Task: estimate the BLYP result for DyVO4 (space group I41/amd).
Answer: lattice constant a 7.256 angstrom and length of lattice vector c 6.374 angstrom
Experiment gives it a = 7.145, c = 6.31 Å (zircon type).

Task: estimate the MS2 result for NbMn2 Laves phase.
Answer: lattice constant a 4.832 angstrom and length of lattice vector c 7.998 angstrom
Experiment gives NbMn2 (P63/mmc) a = 4.891, c = 7.969 Å (MgZn2 type (C14)).

Q: What does PBE0 give for ZrGeO4 (space group No. 88)?
A: The lattice constant a is 4.862 angstrom and the length of lattice vector c is 10.554 angstrom.
Experimentally, it has a = 4.87, c = 10.57 Å (scheelite type).

Q: What does RPBE give for Cr2GeC MAX phase (remark: in its own antiferromagnetic order)?
A: The net magnetization is 0.00 μB/atom.

Task: estimate the revPBE result for yttrium aluminum garnet (Y3Al5O12).
Answer: static dielectric constant κ 13.1
In the lab, it shows a static permittivity of 10.8 (garnet, ceramic).

Task: estimate the HSE06 result for Be4B (space group No. 129).
Answer: K_0 142 GPa
In experiments on it, the bulk modulus is 123 GPa (298 K, adiabatic).

Q: What does r²SCAN0 give for La2Zr2O7 (space group No. 227)?
A: The theoretical minimum direct band gap is 6.80 eV.

Task: estimate the B3LYP result for InNbO4 (space group P2/c).
Answer: formation energy per atom -2.46 eV atom⁻¹

Q: What does r²SCANh give for β-AgI?
A: The shear modulus of a randomly oriented polycrystal is 5.06 GPa, the E (polycrystalline average) is 14.3 GPa, the isotropic Poisson's ratio is 0.415, the elastic tensor component C11 is 34.9 GPa, the elastic tensor component C12 is 25.6 GPa and the elastic tensor component C13 is 23.3 GPa.
In the lab, AgI (P63mc) shows a shear modulus of 4.4 GPa (β), a Young's modulus of 12 GPa (β), a Poisson's ratio of 0.4 (β), a C11 of 29.3 GPa (295 K), a C12 of 21.3 GPa (295 K) and a C13 of 19.6 GPa (β, single crystal, 298 K, constant electric field).

Q: What does PBE+D3 give for delafossite CuGaO2 (space group R-3m) (remark: the highest of several in any direction)?
A: The LO(Γ) frequency is 727 1/cm.

Task: estimate the SCAN result for orthorhombic PdSe2.
Answer: theoretical band gap E_g 0.43 eV
Experimentally, it has a band gap of 0.5 eV (layered pentagonal, optical transmission and reflection).

Task: estimate the r²SCAN+D4 result for zinc-blende ZnS (space group No. 216).
Answer: TO phonon frequency at Γ 279 1/cm
In the lab, it shows a zone-centre TO phonon of 276 cm⁻¹ (zincblende, 298 K, Raman scattering).

Q: What does PBE+U give for CdCl2-type MnCl2?
A: The net magnetization is 1.67 μB/atom.

Q: What does SCAN give for K2Sn2S5 (space group No. 15)?
A: The lattice constant a is 11.095 angstrom, the b-axis length is 7.811 angstrom, the length of lattice vector c is 11.641 angstrom and the lattice parameter β is 108.25 deg.

Task: estimate the HSEsol result for LiCuVO4 (space group No. 74).
Answer: volume per atom 9.9 A^3/atom
In experiments on LiCuVO4 (Imma), the volume is 10.26 Å³/atom (diffraction).

Q: What does PBE0 give for rock-salt MgS (space group Fm-3m)?
A: The lattice constant a is 5.197 angstrom.
In experiments on MgS (Fm-3m), a = 5.2 Å (cubic, 298 K).

Q: What does revPBE give for β-Ti3Au (space group Pm-3n)?
A: The lattice constant a is 5.141 angstrom.
Measurements on Ti3Au (Pm-3n) find a = 5.096 Å (A15, X-ray diffraction).

Task: estimate the RPA result for tetragonal MgH2 (on the r2SCAN structure).
Answer: cohesive energy 2.29 eV atom⁻¹
Measurements on MgH2 (P42/mnm) find a cohesive energy of 2.27 eV per atom.

Q: What does vdW-DF-cx give for C40 TaSi2 (space group No. 181)?
A: The volume per atom is 14.4 A^3/atom.
Experimentally, it has a volume of 14.47 Å³/atom (diffraction).

Q: What does PBE give for BeAl2O4 (space group Pnma)?
A: The b-axis length is 5.529 angstrom and the length of lattice vector c is 4.463 angstrom.
Measurements on BeAl2O4 (Pnma) find a = 9.396, b = 5.471, c = 4.424 Å (298 K, diffraction, on the paper's own axes).

Q: What does r²SCAN+D4 give for CdSiP2 chalcopyrite?
A: The volume per atom is 21.0 A^3/atom.

Q: What does r2SCAN give for Sr2Nb2O7 (space group Cmc21)?
A: The lattice constant a is 3.961 angstrom, the b-axis length is 26.878 angstrom and the length of lattice vector c is 5.736 angstrom.
Experiment gives it a = 3.933, b = 26.726, c = 5.683 Å (diffraction, on the paper's own axes).

Q: What does r²SCAN+rVV10 give for 3R-InSe?
A: The theoretical band gap E_g is 0.80 eV.
Measurements on it find a band gap of 1.25 eV (γ, single crystal, 298 K, PL peak energy, exfoliated multilayer flake about 20 nm thick, photoluminescence).

Task: estimate the AM05 result for cubic Laves phase LaRh2.
Answer: lattice constant a 7.569 angstrom
Experiment gives LaRh2 (Fd-3m) a = 7.64 Å (experimental value quoted from earlier work).

Q: What does HSE06 give for ThOS (space group No. 129) (on the r2SCAN structure)?
A: The theoretical band gap E_g is 2.06 eV.
Experiment gives ThOS (P4/nmm) an optical gap of 2.22 eV (at an unstated temperature, by optical absorption, on a single crystal).

Q: What does rev-vdW-DF2 give for half-Heusler ErPdBi?
A: The K_0 is 87 GPa.

Task: estimate the vdW-DF-cx result for RbPSe6 (space group Pca21).
Answer: volume per atom 27.8 A^3/atom
Experimentally, it has a volume of 28.92 Å³/atom (293 K, diffraction).

Task: estimate the an optimally tuned hybrid with spin-orbit coupling result for Hg7InS6Cl5 (space group No. 2) (on the r2SCAN+rVV10 structure).
Answer: theoretical minimum direct band gap 2.95 eV

Task: estimate the r²SCAN0 result for perovskite KNiF3 (space group Pm-3m) (remark: in its own antiferromagnetic order).
Answer: net magnetization 0.00 μB/atom

Task: estimate the PBE0, Reuss's bound, as under hydrostatic pressure result for dolomite CaMg(CO3)2 (space group No. 148).
Answer: K_0 91 GPa
When it is measured, the bulk modulus is 94 GPa (single crystal, single-crystal X-ray compression).

Task: estimate the r²SCAN+U, harmonic result for inverse spinel NiFe2O4 (space group No. 74) (remark: without LO-TO splitting).
Answer: ω_max(Γ) 701 1/cm
Measurements on NiFe2O4 (alloy, Fd-3m) find a highest zone-centre phonon of 705 cm⁻¹ (295 K, polarized Raman).

Q: What does optB88-vdW give for braunite (Mn7SiO12)?
A: The volume per atom is 10.5 A^3/atom.
Experimentally, it has a volume of 10.38 Å³/atom (diffraction).